Within WC, a two-dimensional (2D) nanosheet of ordered Hf0.5Zr0.5SeTe (uniaxial Δa/a0 = +6%, with a the shortest lattice vector) is found to have a density of states N(E) averaged over approximately EF ± 0.2 eV of 0.079 states/eV per atom.

Within DFT-PBEsol, CaMgAsI in Pmm2 (+0.5% biaxial strain in the (001) plane) is found to have a strain energy of 0.139 meV atom⁻¹ and an average in-plane stress (tensile positive) of 0.142 GPa.

Within DFT-PBEsol, Si2CGe in I-42d (ε_biax = +1% in the (001) plane) (remark: doubtful: the gap is so narrow that the bands may be inverted) is found to have a directionally averaged hole effective mass (harmonic mean) of 0.540 m0.

Within GW (G₀W₀@PBE), YGaAl2N4 in P-42m (on the lattice of ScGaAl2N4) is found to have a calculated lowest direct bandgap of 4.154 eV.

Within HSE06@PBE, GeSi5 in P3m1 is found to have a calculated lowest direct bandgap of 2.090 eV.

Within PET-OMat-S (machine-learned potential), Ni2CuSn in P4/mmm (P4/mmm order with 33% unlike pairs) is found to have a volume per atom of 13.5 Å3/atom. Experimentally, Ni2CuSn (Fm-3m) has a volume of 13.05 Å³/atom (diffraction).

Within DFT-PBE, Li5AgO2S in P4/mmm (+0.75% axial strain in the [100] direction) (remark: doubtful) is found to have an effective mass of electrons of 0.75 m0.

AlBNSb in Pmm2 was studied in LAK (remark: doubtful: it includes the strain energy of another functional's geometry), where its E_f equals 0.08 eV atom⁻¹.

Within DFT-PBEsol, titanium niobium molybdenum silicide (TiNbMoSi6) in P2 (ε_biax = +2.4% in the (001) plane) is found to have a maximum distance from Nb to its first-shell neighbors of 2.788 Å and a (001) out-of-plane strain of -0.926 %.

the Cu-Ni-Sn-Bi compound CuNi3Sn2Bi in Cm (+1% axial strain in the [001] direction) was studied in PET-OMat-S (machine-learned potential), where its volume per atom equals 17.5 Å3/atom.

Within DFT-r2SCAN, Ga3Al3As2Sb4 in Cm is found to have a volume per atom of 26.9 Å3/atom.

Within RPBE, lead zirconium titanium oxide (Pb3ZrTi2O9) in Pm is found to have a calculated energy band gap of 2.24 eV.

AlCu in P-6m2 (+2% uniaxial strain along [1-100]) was studied in DFT (LDA), where its density of states N(E) averaged over approximately EF ± 0.2 eV equals 0.231 states/eV per atom, its mean carrier speed at the Fermi energy equals 8.298 10⁵ m/s, its strain energy equals 2.038 meV atom⁻¹ and its uniaxial stress (+ tensile, − compressive) equals 2.686 GPa.

titanium tin sulfide (TiSnS4) in P-3m1 (+2.4% biaxial strain in (0001), no Poisson relaxation) was studied in PBE+D3(BJ) (remark: without LO-TO splitting), where its highest phonon wavenumber at q = 0 (without LO–TO splitting) equals 355 1/cm.

Ga2AlPAs2 in I-4m2 was studied in PBEsol+D3(BJ), where its volume per atom equals 21.7 Å3/atom.

Within DFT-r2SCAN, trisodium phosphate (Na3PO4) in I-42m is found to have a calculated energy band gap of 4.54 eV.

cobalt palladium nickel germanide (CoPd2NiGe4) in Pm (ε_biax = -1% in the (001) plane) was studied in DFT-PBE, where its calculated energy band gap equals 0.00 eV.

ordered Y3Sc0.5Al0.5N4 in C2/m (ε_biax = +0.5% in the (001) plane) was studied in DFT-PBEsol, where its strain energy equals 0.728 meV atom⁻¹ and its average in-plane stress (tensile positive) equals 1.881 GPa.

lanthanum ruthenium aluminum oxide (La2RuAlO6) in P4/mmm was studied in PET-OMat-S (machine-learned potential), where its bulk modulus B0 equals 190 GPa.

Within DFT-PBEsol, niobium nitride (Nb5N6) in P6_3/mcm (+3.6% [11-20] uniaxial strain, lateral dimensions fixed) (remark: doubtful) is found to have a density of states N(E) averaged over approximately EF ± 0.4 eV of 0.294 states/eV per atom.

Within DFT-PBEsol, ScAgSe2 in R3m is found to have a density ρ of 5.629 g cm⁻³, a mean NN distance of 2.594 Å, a lattice parameter along the a axis of 3.885 Å, a unit-cell parameter c of 21.04 Å and an average distance from the Se site to its first coordination shell of 2.680 Å. Experiment gives ScAgSe2 (orthorhombic, AgErSe2 type, P212121) a density of 5.33 g/cm³ (X-ray density).

Within DFT-PBEsol, the Sc-Cd compound ScCd4 in I4/m (-1% axial strain in the [001] direction) is found to have a density of states at the Fermi energy of 0.526 states/eV per atom, a strain energy of 0.602 meV atom⁻¹ and a uniaxial stress (+ tensile, − compressive) of -0.781 GPa.

CuVO2S in P4/mmm was studied in DFT-PBE, where its density of states N(E) averaged over approximately EF ± 0.2 eV equals 0.277 states/eV per atom.

A sheet of MoTe2 was studied in DFT (LDA), where its E_vac − E_CBM equals 3.91 eV.

Within DFT-PBEsol, La2Ti2O7 in Cmc21 is found to have a lattice parameter along the a axis of 3.892 Å, a cell length b of 25.43 Å, a unit-cell parameter c of 5.529 Å, a density ρ of 5.895 g cm⁻³, a mean NN distance of 1.970 Å and a min. La–1NN distance of 2.399 Å. Experiment gives La2Ti2O7 (monoclinic layered perovskite, P21) a density of 5.78 g/cm³ (theoretical density from unit cell).

ordered In0.5Ga0.5S0.5Se0.5 in P-6m2 (-3% axial strain in the [0001] direction) was studied in PBE+D3(BJ), where its volume per atom equals 24.8 Å3/atom.

Within DFT-PBE, ordered Cd0.75Zn0.25S0.5Se0.5 in Pm (-0.75% axial strain in the [010] direction) is found to have an effective mass of electrons of 0.09 m0.

A two-dimensional (2D) nanosheet of MoSeTe (biaxial in-plane strain ε = +4.5%) was studied in r2SCAN+rVV10, where its calculated energy band gap equals 0.00 eV.

the Mn-Fe-Ni compound Mn2Fe3Ni3 in Pmm2 was studied in PET-OMat-S (machine-learned potential), where its lowest zone-centre optic mode frequency (negative when imaginary) equals 105.4 1/cm.

Within rSCAN, CaRuO3 in Pm-3m (on the lattice of CaSnO3) is found to have a density of states N(E) averaged over approximately EF ± 0.2 eV of 0.267 states/eV per atom, a degree of spin polarisation around EF of -46.28 % and a largest on-site spin moment of 1.871 μ_B.

NbMo2CN2 in P-6m2 (ε_biax = -1% in the (11-20) plane) was studied in DFT-PBEsol, where its lattice parameter along the a axis equals 2.877 Å, its unit-cell parameter c equals 8.362 Å, its density ρ equals 8.925 g cm⁻³, its mean NN distance equals 2.160 Å, its min. Mo–1NN distance equals 2.154 Å and its maximum distance from Mo to its first-shell neighbors equals 2.167 Å.

Mn2AsCl in P3m1 was studied in DFT-PBEsol (remark: not the ground state), where its density of states N(E) averaged over approximately EF ± 0.2 eV equals 0.862 states/eV per atom, its mean carrier speed at the Fermi energy equals 1.956 10⁵ m/s, its degree of spin polarisation around EF equals -65.29 % and its largest on-site spin moment equals 4.064 μ_B.